DFT results

crystal & symmetry & system & theory & remark & result & measured \\
\hline
tetragonal PbCd$_3$S$_3$Se & P4/mmm, No. 123 & - & LDA+SOC & - & DOS within ~0.2 eV of E$_F$ 0.161 states/eV per atom & - \\
monoclinic C$_4$H$_2$N$_2$O$_4$ & P2$_1$/c, No. 14 & under 6 GPa pressure & SevenNet-0+D3(BJ) (machine-learned potential) & - & volume per atom 8 A^3/atom & C4H2N2O4 (P21/c) at ambient pressure: volume 10.12 Å³/atom (293 K, diffraction) \\
monoclinic Pd$_3$CoFe$_2$ & P2/m, No. 10 & - & HSE06 hybrid DFT & - & DOS within ~0.2 eV of E$_F$ 0.409 states/eV per atom; spin polarization near the Fermi level -55.88 %; maximum spin magnetic moment on a single atom 3.538 μB & - \\
tetragonal Ga$_7$N$_2$P$_5$ & I$\bar{4}$m2, No. 119 & - & SG4 & - & enthalpy of formation -0.3 eV atom⁻¹ & - \\
orthorhombic ordered K$_{0.2}$Na$_{0.8}$I & Immm, No. 71 & - & PET-OMat-S (machine-learned potential) & without LO-TO splitting & highest-frequency Γ mode without LO–TO splitting 145 1/cm & - \\
monoclinic Al$_9$Cu$_2$ & P2$_1$/c, No. 14 & [010], [100] shear strain component = +4.5% & r2SCAN meta-GGA & doubtful & ΔE vs. the undeformed cell 2.963 meV atom⁻¹ & - \\
tetragonal Mg$_2$SrBaSi$_2$ & P4mm, No. 99 & -3.6% strain applied along the [100] axis & DFT (PBEsol) & - & DOS within ~0.2 eV of E$_F$ 0.108 states/eV per atom; ΔE vs. the undeformed cell 8.563 meV atom⁻¹; axial stress under uniaxial loading (tensile positive) -2.903 GPa & - \\
triclinic HgCs & P$\bar{1}$, No. 2 & - & DFT (PBEsol) & - & volume per atom 46 A^3/atom & - \\
trigonal GeIn$_4$STe$_6$ & P$\bar{3}$m1, No. 164 & (0001) in-plane biaxial strain of -3% & rev-vdW-DF2 & - & volume per atom 29 A^3/atom & - \\
monoclinic Al$_3$Cu$_3$Ru$_4$ & Cm, No. 8 & (001) in-plane biaxial strain of +0.8% & DFT (PBEsol) & - & volume per atom 13 A^3/atom & - \\
hexagonal Bi$_2$ZnNb$_6$ & P$\bar{6}$2m, No. 189 & - & DFT (PBEsol) & without LO-TO splitting & highest-frequency Γ mode without LO–TO splitting 293 1/cm & - \\
trigonal Lu$_2$MgS$_3$ & P$\bar{3}$m1, No. 164 & - & HSE03 & - & elastic stiffness c33 143.7 GPa; elastic stiffness c44 65.41 GPa; Poisson's ratio (Voigt–Reuss–Hill average) 0.279; polycrystalline longitudinal sound velocity 4.763 km/s; v$_t$ (polycrystal) 2.638 km/s; elastic Debye temperature θ$_D$ 327.8 K & - \\